[GGA-PBEsol] K2CoP (Amm2): largest site-resolved magnetic moment = 1.51 μ_B, net magnetization = 0.00 T, E(lowest non-FM order) − E(FM) = -38 meV per magnetic atom
[r²SCAN] Sr3Ti2VN6 (No. 129): largest site-resolved magnetic moment = 0.61 μ_B, net magnetization = 0.00 T, modulus of the electron spin polarization P(EF) = 0.00 %, E(lowest non-FM order) − E(FM) = -17 meV per magnetic atom
[r²SCAN] Ni3Mo2N4 (No. 166) (remark: the magnetic order is undecided): largest site-resolved magnetic moment = 0.37 μ_B, net magnetization = 0.13 T, modulus of the electron spin polarization P(EF) = 68 %, E(lowest non-FM order) − E(FM) = 0.0 meV per magnetic atom
[r²SCAN+U] FeGaO3 (No. 194): largest site-resolved magnetic moment = 3.70 μ_B, net magnetization = 0.00 T, E(lowest non-FM order) − E(FM) = -288.8 meV per magnetic atom [observed: FeGaO3 (Pna21): ordered moment 3.9 μB (for Fe, Fe1 site); FeGaO3 (orthorhombic Pc2_1n, Pna21): saturation moment per atom 0.09 μB (ceramic, 5 K, vibrating sample magnetometry)]
[r²SCAN+rVV10] FeNi2Bi (No. 38) (remark: the magnetic order is undecided): largest site-resolved magnetic moment = 3.14 μ_B, net magnetization = 0.72 T, modulus of the electron spin polarization P(EF) = 32 %, E(lowest non-FM order) − E(FM) = 0.0 meV per magnetic atom
[r²SCAN] Li6TiSi (No. 166) (remark: the magnetic order is undecided): largest site-resolved magnetic moment = 0.61 μ_B, net magnetization = 0.07 T, modulus of the electron spin polarization P(EF) = 17 %, E(lowest non-FM order) − E(FM) = 2 meV per magnetic atom
[r²SCAN] Sc2Mn5 (No. 1): largest site-resolved magnetic moment = 3.96 μ_B, net magnetization = 0.00 T, modulus of the electron spin polarization P(EF) = 0.00 %, E(lowest non-FM order) − E(FM) = -186 meV per magnetic atom
[r²SCAN+U] Sc2Ti3IrO12 (P321) (remark: the magnetic order is undecided): largest site-resolved magnetic moment = 1.01 μ_B, net magnetization = 0.06 T, E(lowest non-FM order) − E(FM) = -34 meV per magnetic atom
[r²SCAN+U] MgVO2 (No. 12): largest site-resolved magnetic moment = 2.15 μ_B, net magnetization = 0.00 T, E(lowest non-FM order) − E(FM) = -387 meV per magnetic atom
[r²SCAN] HfRu5Cu2 (No. 187) (remark: the magnetic order is undecided): largest site-resolved magnetic moment = 0.19 μ_B, net magnetization = 0.00 T, modulus of the electron spin polarization P(EF) = 0.00 %, E(lowest non-FM order) − E(FM) = -1 meV per magnetic atom
[r²SCAN] Nb6MnPd (No. 200): largest site-resolved magnetic moment = 3.28 μ_B, net magnetization = 0.00 T, modulus of the electron spin polarization P(EF) = 0.00 %, E(lowest non-FM order) − E(FM) = -47 meV per magnetic atom
[r²SCAN+rVV10] Cr2RuSb6 (No. 14): largest site-resolved magnetic moment = 2.98 μ_B, net magnetization = 0.00 T, modulus of the electron spin polarization P(EF) = 0.00 %, E(lowest non-FM order) − E(FM) = -94 meV per magnetic atom
[GGA-PBEsol] Li27Cr4N16 (No. 217): largest site-resolved magnetic moment = 0.52 μ_B, net magnetization = 0.08 T, modulus of the electron spin polarization P(EF) = 100 %, E(lowest non-FM order) − E(FM) = 25 meV per magnetic atom
[r²SCAN+U] BaCo2O3 (No. 36): largest site-resolved magnetic moment = 2.43 μ_B, net magnetization = 0.00 T, E(lowest non-FM order) − E(FM) = -51 meV per magnetic atom
[r²SCAN+rVV10] NpPd2Sb (Pnma) (remark: the magnetic order is undecided): largest site-resolved magnetic moment = 3.59 μ_B, net magnetization = 0.00 T, modulus of the electron spin polarization P(EF) = 0.00 %, E(lowest non-FM order) − E(FM) = -2 meV per magnetic atom
[HSE] marinite Li2Mn(SO4)2: largest site-resolved magnetic moment = 4.26 μ_B, net magnetization = 0.00 T, E(lowest non-FM order) − E(FM) = -3 meV per magnetic atom [observed: ordered moment 4.59 μB (for Mn, 1.85 K, neutron powder diffraction)]